First-principles data

| crystal | space group | method | result | experiment |
|---|---|---|---|---|
| HgS2O7 | P21/c | HSE06+D3 | energy of formation -1.12 eV per atom | - |
| CuTaN2 | P63/mmc | r2SCAN+rVV10 | volume 12.3 Å³ per atom | CuTaN2 (R-3m): volume 12.38 Å³/atom (293 K, diffraction) |
| Cu/Ru(0001) at −1% strain, 70 °C, 10 Pa | - | VASP (RPBE) | lowest exchange energy with the second layer 1.31 eV; barrier of O + H 1.02 eV; log10 of the cleaning time in seconds 4.02 | - |
| PbLu3V4O16 | I-42d | r²SCAN | density 6.32 g/cm³; cohesive energy 6.23 eV/atom | - |
| PbCl2 | Fm-3m | r²SCAN | density 5.37 g/cm³; energy above competing phases 19 meV/atom; cohesive energy 3.18 eV/atom | PbCl2 (Pnma): density 5.85 g/cm³ (293 K), cohesive energy 2.74 eV per atom (heats of formation) |
| KPb2Cl5 | I4/mcm | r2SCAN+rVV10 | hole self-trapping energy 0.42 eV; depth of the self-trapped hole's level 1.25 eV | - |
| GdNi3 | R-3m | r²SCAN | volume 14.3 Å³ per atom | volume 14.70 Å³/atom (diffraction) |
| tetragonal BaCN2 | - | HSE06 | calculated band gap 3.86 eV | - |